According to PBE0, Mn5Si3-type Y5Si3 has an average volume per atom of 24.6 Å³ per atom.
At the r²SCANh level, Rb2Cu2TiS4 (No. 132) shows an average volume per atom of 23.1 Å³ per atom. Experimentally, Rb2Cu2TiS4 (P42/mcm) has a volume of 22.95 Å³/atom (153 K, diffraction).
According to DFT (r2SCAN), nantokite (cuprous chloride) has an average volume per atom of 19.3 Å³ per atom. When it is measured, the volume is 19.90 Å³/atom (diffraction).
According to BLYP, Pb2O3 (P21/c) has an average volume per atom of 17.2 Å³ per atom. Measurements on it find a volume of 15.28 Å³/atom (diffraction).
According to hybrid DFT (HSE06), δ-TiH2 (Fm-3m) has an average volume per atom of 7.0 Å³ per atom. When it is measured, the volume is 7.25 Å³/atom (diffraction).
According to optB88-vdW, monazite-type lanthanum vanadate has an average volume per atom of 14.0 Å³ per atom. Measurements on it find a volume of 13.90 Å³/atom (293 K, diffraction).
At the B3LYP level, LaCu2 (No. 191) shows an average volume per atom of 22.1 Å³ per atom. Experimentally, it has a volume of 20.76 Å³/atom (diffraction).
According to revPBE+D3, CsAg5Te3 (P42/mnm) has an average volume per atom of 25.9 Å³ per atom. In the lab, it shows a volume of 27.51 Å³/atom (diffraction).
At the vdW-DF2 level, TiS3 (titanium trisulfide) (No. 11) shows an average volume per atom of 20.8 Å³ per atom. Experimentally, TiS3 (P21/m) has a volume of 18.12 Å³/atom (293 K, diffraction).
At the vdW-DF2 level, rhombohedral bismuth (No. 166) shows an average volume per atom of 42.2 Å³ per atom. Measurements on it find a volume of 34.99 Å³/atom (4 K, diffraction).
According to B3LYP, Cs2Hg3S4 (No. 72) has an average volume per atom of 33.1 Å³ per atom. Experimentally, it has a volume of 29.19 Å³/atom (293 K, diffraction).
At the RPBE level, GdScO3 (Pnma) shows an average volume per atom of 13.1 Å³ per atom. Experiment gives it a volume of 12.47 Å³/atom (diffraction).
At the hybrid DFT (HSE06) level, HoMnO3 (holmium manganite) (No. 185) shows an average volume per atom of 12.2 Å³ per atom. Measurements on HoMnO3 (P63cm) find a volume of 12.43 Å³/atom (diffraction).
At the r²SCAN+D3 level, Tl2Hg3S4 (No. 15) shows an average volume per atom of 25.7 Å³ per atom. In experiments on it, the volume is 25.07 Å³/atom (293 K, diffraction).
At the HSEsol level, gamma-caesium lead iodide (No. 62) shows an average volume per atom of 46.6 Å³ per atom. As measured, it has a volume of 44.39 Å³/atom (293 K, diffraction).
According to DFT (PBE), BaTe4O9 (No. 15) has an average volume per atom of 18.1 Å³ per atom. In experiments on BaTe4O9 (C2/c), the volume is 16.88 Å³/atom (293 K, diffraction).